## triclinic ordered Ga0.4Al0.6P0.5Sb0.5 in P1, no. 1
r2SCAN meta-GGA results
lattice parameter along the a axis: 4.119 Å
cell parameter along the b axis: 7.123 Å
lattice parameter c: 16.95 Å

## W2TiVO8 in Imm2, neutral O interstitial, 36-atom cell, from the pure elements
N12 results
remark: doubtful: it includes the strain energy of another functional's geometry
formation energy E_f: 0.44 eV

## monoclinic Mg2AgInS4 in Cm, no. 8
GGA-PBEsol results
CBM effective mass: 0.17 m0

## Ti3Co in Imm2, (100) surface, 7.1 Å film
GGA-PBEsol results
surface energy σ: 2.30 J/m²

## tetragonal Pt2Pd3 in I4/mmm, no. 139, substitutional Au impurity at the Pd site (next to 8 Pd and 4 Pt), 1 in 15
GGA-PBEsol results
density of states within about 0.4 eV of the Fermi energy: 1.573 states/eV per atom

## monoclinic InGa4Al in C2/m, no. 12
GGA-PBEsol results
minimum atomic pair distance r_min: 2.613 Å

## MnP-type FeAs in Pnma
HSEsol results
remark: not the ground state
density of states within about 0.2 eV of the Fermi energy: 0.353 states/eV per atom
spin polarization near the Fermi level: -10.71 %
largest atomic spin magnetic moment: 2.223 Bohr magnetons
experiment: ordered moment 0.5 μB (for Fe, taking the order as a simple spiral, at 4 K, by neutron diffraction, on a powder)

## monoclinic PbMn2Br6 in C2/m, no. 12
optB86b-vdW+U results
remark: doubtful
hole effective mass (harmonic mean over directions): 1.267 m0

## In4TeS3 in Pm, Ge substituting for In (site 3 of 4), 25% Ge
r2SCAN meta-GGA results
lattice parameter along the a axis: 4.619 Å
cell parameter along the b axis: 3.992 Å
lattice parameter c: 11.10 Å
avg. dopant–NN distance (4 neighbors): 2.714 Å
change in cell volume per atom: -6.464 %

## CaTlSbCl6 in P312, (11-20) surface, 14.0 Å film
HSE06 hybrid DFT results
mean NN distance: 2.645 Å
slab thickness between the outermost nuclei: 13.15 Å
minimum atomic pair distance r_min: 2.428 Å

## monoclinic ordered Ga0.25Al0.75As0.625Sb0.375 in Cm, no. 8, neutral Sb vacancy (site 1 of 3), 48-atom cell
GGA-PBEsol results
remark: doubtful: it relaxed to a cell whose proportions differ from the given one's by over 8%
computed HOMO-LUMO gap: 0.000 eV

## TiMn2O6 in P-31m
GGA-PBEsol results
remark: not the ground state
hole effective mass (harmonic mean over directions): 1.245 m0
modulus of rigidity (Hill average): 132.1 GPa
Young's modulus (Voigt–Reuss–Hill average): 335.4 GPa
second-order elastic constant C11: 433.7 GPa
second-order elastic constant C12: 169.4 GPa
second-order elastic constant C13: 170.5 GPa

## orthorhombic Ag5Se2S in Imm2, no. 44, (100) slab, 10.9 Å film
DFT-LDA results
remark: doubtful: the cells may differ in a second way, such as a distortion that only some of them made, so their differences needn't come from the stated change
vacuum work function: 5.49 eV

## tetragonal ZrTaV2Ge2 in P4mm, no. 99, substitutional Ti impurity at the Zr site, 1 in 4
rev-vdW-DF2 results
density of states within about 0.4 eV of the Fermi energy: 0.507 states/eV per atom

## monoclinic Ba2ZnBi2 in C2/c, no. 15, substitutional S impurity at the Bi site, 1 in 12
GGA-PBEsol results
energy of substitution: -1.01 eV

## rhombohedral Ca2LuSbO6 in R-3, no. 148, (11-20) slab, 11.4 Å film
HSE06 hybrid DFT results
mean NN distance: 2.046 Å
slab thickness between the outermost nuclei: 10.32 Å
minimum atomic pair distance r_min: 1.895 Å